Compound	Symmetry	Case	Method	Remark	Theoretical energy band gap [eV]	observed
IrRuFe6	P-6m2	1/1 superlattice	r2SCAN meta-GGA	-	0.00	-
ordered Mg0.5Cd0.5Sc2O	R-3m	1/1 superlattice	HSE06 hybrid DFT	-	0.00	-
Pb3Fe2Mn4Ge3	Pmmm	1/1 superlattice	HSE06 hybrid DFT	-	0.00	-
TaLuN2	P63/mmc	-	HSE06 hybrid DFT	doubtful	0.25	-
YSiGe	P6/mmm	4/4 superlattice	HSE06 hybrid DFT	-	0.00	-
WTa2	P4/mmm	-	DFT (PBEsol)	-	0.00	-
Hf3Ti3Al2	Pmm2	1 + 1 superlattice	rMS-RPBEl	-	0.00	-
AuF2	Immm	-	PBEsol+D3	-	0.00	-
PtNiPd2Si2	P21/m	4/4 superlattice	HSE06 hybrid DFT	-	0.00	-
TiYGe	P4/nmm	-	PBEsol+DMFT	-	0.00	-
BiInAsP	R3m	1 + 1 superlattice	HSE06 hybrid DFT	-	0.00	-
Pt8CeLa	P4/mmm	1/1 superlattice	HSE03	-	0.00	-
Ca2Ni3CuSiGe	P3m1	2 + 2 superlattice	v2-sregTM	-	0.00	-
ordered ScZr1.5Ti1.5P2	Pmn21	2/2 superlattice	DFT (PBEsol)	-	0.00	-
LiBC	P63/mmc	-	mBJ	-	1.66	-
CeSeCl	P4/nmm	-	BEEF-vdW	-	0.00	-
W4B3C3	C2/m	2/2 superlattice	DFT (PBEsol)	-	0.00	-
ordered Cs0.5Na0.5ZnAs	P4mm	-	r²SCAN0	-	1.65	-
ThSi2-type YSi2	I41/amd	-	r²SCAN+SOC	-	0.00	YSi2 (phase not stated): band gap 0 eV (metallic, no gap)
ordered GeSe0.5Te0.5	Pm	-	DFT-LDA	doubtful: the gap is so narrow that the bands may be crossed or inverted	0.02	-
VBi2SbO8	I-4	1/1 superlattice	WC	-	2.44	-
La4Pd4CuAg	Pmma	2 + 2 superlattice	r2SCAN meta-GGA	-	0.00	-
ordered NbCoSi0.5Ge0.5	P21/m	2/2 superlattice	optB86b-vdW	-	0.00	-
ScHBr2	P63/mmc	-	HSE06+D3(BJ)	-	3.54	-
ordered TlKSe0.5S0.5	Pmc21	1/1 superlattice	r²SCAN0	-	2.67	-
AlNb6Sb	Pm-3	1/1 superlattice	HSE06 hybrid DFT	-	0.00	-
IrRu2Zr3	P4/mmm	-	r²SCAN+rVV10	-	0.00	-
RhTa3	Pm-3n	-	HSE06 hybrid DFT	-	0.00	band gap 0 eV (A15, a metal, no gap)
InNaAs	C2/m	-	DFT (PBEsol)	doubtful: the gap is so narrow that the bands may be crossed or inverted	0.13	-
AlNaTe2	P-3m1	-	HSE06 hybrid DFT	-	1.27	-
IrGe	Pnma	-	optB86b-vdW	-	0.00	band gap 0 eV (a metal, no gap)
ordered AgCdIn0.5Ga0.5	Pm	-	HSE06 hybrid DFT	doubtful: it relaxed to a cell whose proportions differ from the given one's by over 8%	0.00	-